Within HSE06+D3, monoclinic C$_{2}$HgN$_{2}$S$_{2}$ (space group P2$_{1}$/c) is found to have an average volume per atom of 20.4 Å3/atom. In the lab, C2HgN2S2 (C2/m) shows a volume of 20.12 Å³/atom (diffraction).

Within HSE06 hybrid DFT, trigonal HfN$_{6}$Nb$_{3}$Ru$_{2}$ (space group P3m1) is found to have an average volume per atom of 10.7 Å3/atom.